Compound  Symmetry  System  experiment  Method  Result
3R-CuFeO₂  -  double counting: following, bands: pbesol, kelvin: 600  CuFeO2 (R-3m): band gap = 1.15 eV (optical)  PBEsol+DMFT at 600 K with no U on the anions, paramagnetic  E_g (DMFT, paramagnetic) 1.7 eV; largest screened local moment along one axis from paramagnetic DMFT 4.63 μB; maximum instantaneous local moment along a single axis (DMFT) 4.67 μB
MnRh  Pm-3m  double counting: fixed, kelvin: 600  -  PBEsol+DMFT at 600 K with a fixed double counting, paramagnetic  E_g (DMFT, paramagnetic) 0.0 eV; largest screened local moment along one axis from paramagnetic DMFT 3.80 μB; maximum instantaneous local moment along a single axis (DMFT) 3.94 μB
MnIrSi  Pnma  double counting: fixed, kelvin: 600  -  r2SCAN+DMFT at 600 K with a fixed double counting, paramagnetic  E_g (DMFT, paramagnetic) 0.0 eV; maximum instantaneous local moment along a single axis (DMFT) 3.49 μB
ZnCoFe₄O₈  F4̄3m  double counting: following, kelvin: 600  ZnCoFe4O8 (alloy, Fd-3m): band gap = 1.31 eV (diffuse reflectance)  PBEsol+DMFT at 600 K, paramagnetic  E_g (DMFT, paramagnetic) 4.3 eV; largest screened local moment along one axis from paramagnetic DMFT 4.74 μB; maximum instantaneous local moment along a single axis (DMFT) 4.76 μB